Calculated properties

Ag2SeO4 (silver(I) selenate) (space group Fddd, orthorhombic) by hybrid DFT (HSE06) => calculated minimum direct energy gap 2.07 eV
Ti2SnO6 (space group P-31m) by r2SCANh => calculated minimum direct energy gap 3.77 eV, calculated fundamental gap including spin–orbit effects 3.29 eV, volumetric mass density 5.38 g/cm3, formation energy ΔEcp relative to the most competing phases 48 meV atom⁻¹
As2BaMgSr (space group Cmc21, orthorhombic) by hybrid DFT (HSE06) => calculated minimum direct energy gap 1.71 eV
Li2CaSiO4 (lithium calcium orthosilicate) (space group I-42m, tetragonal) by hybrid DFT (HSE06) => calculated minimum direct energy gap 7.80 eV
CuInSnS4 (space group Imma) by hybrid DFT (HSE06) => calculated minimum direct energy gap 1.53 eV; vs measured: CuInSnS4 (I-4): band gap = 1.4 eV (nanostructure, UV-vis absorption)
Ge3Ru2 (space group P-4c2, tetragonal) by hybrid DFT (HSE06) => calculated minimum direct energy gap 0.78 eV; vs measured: band gap = 0.34 eV (high-temperature, thermal gap)
ceria (CeO2) (space group Fm-3m) by hybrid DFT (HSE06) => calculated minimum direct energy gap 3.67 eV, calculated fundamental gap including spin–orbit effects 3.46 eV; vs measured: smallest direct gap = 3.37 eV (fluorite, powder, diffuse reflectance), band gap = 3.25 eV (fluorite, powder, diffuse reflectance)
Sc6IrO12 (space group R-3) by hybrid DFT (HSE06) => calculated minimum direct energy gap 2.13 eV